At the HSE06@PBE level, an atomically thin sheet of GaN shows a calculated smallest direct gap of 3.930 eV.

According to DFT (PBEsol), LaBrCl2 (Pm, No. 6) has a lattice constant a of 7.500 Å, a lattice constant b of 4.358 Å, a lattice constant c of 7.592 Å, a density of 4.422 g/cm³, a mean distance to the nearest neighbour of 2.952 Å and a β of the conventional cell of 118.7 °.

According to DFT (PBEsol), Ru5Ir (P-6m2, No. 187) (uniaxial strain ∥ [1-100]: +0.8%) has a volume of 13.5 Å³/atom.

At the DFT-LDA level, cubic perovskite SrZrO3 shows a bulk modulus of 177 GPa. In experiments on SrZrO3 (Pnma), the bulk modulus is 157 GPa (powder, quoted from McKnight et al. and Knight and Bull).

At the PET-OMAD-S (machine-learned potential) level, TiTaSiGe (Pmm2, No. 25) ((010) in-plane biaxial strain of +0.8%) shows a volume of 15.7 Å³/atom.

At the DFT (PBE) level, Y3CoB7 (Cmcm, No. 63) shows a calculated gap between filled and empty bands at the mesh's k-points, which can be wider than the band gap (0 if under 0.1 eV) of 0.00 eV.

According to CHGNet 0.3.0 (machine-learned potential), CuAl3 (C2/m, No. 12) has a volume of 15.2 Å³/atom.

At the DFT (PBE) level, Cd2ZnS3 (P3m1) shows a lattice constant a of 4.071 Å, a lattice constant c of 10.06 Å, a density of 4.444 g/cm³ and a mean distance to the nearest neighbour of 2.460 Å.

According to TPSS, Pd4SiGe3 (Pm) has a density of states within about 0.2 eV of the Fermi level of 0.254 states/eV per atom.

According to PBE0@PBE, Y2GaN3 (I4/mmm, No. 139) has a calculated band gap of 2.49 eV.

According to DFT (PBEsol), HfTa4NbC6 (P3m1) (-2.4% uniaxial strain along [11-20]) has a volume of 11.0 Å³/atom.

According to DFT (PBE), ScNb3 (P2/m, No. 10) (uniaxial strain ∥ [100]: -3%) has a volume of 19.1 Å³/atom.

According to HSE06@PBE, HfPtSi (F-43m, No. 216) (uniaxial strain ∥ [001]: +2%) has a calculated smallest direct gap of 2.627 eV.

At the r2SCAN+D3(BJ)-ATM+SOC level, GaAl2Sb3 (P3m1, No. 156) ((10-10) in-plane biaxial strain of +1.6%) shows an energy relative to the unstrained cell of 5.247 meV/atom and a mean in-plane stress, positive in tension of 1.784 GPa.

According to RPBE, Al5InP6 (P31m, No. 157) has a hole mass (harmonic mean over directions) of 0.399 m_e.

According to r2SCAN meta-GGA, PbSnO2 (P4mm, No. 99) has a mean electron effective mass of 0.29 m_e.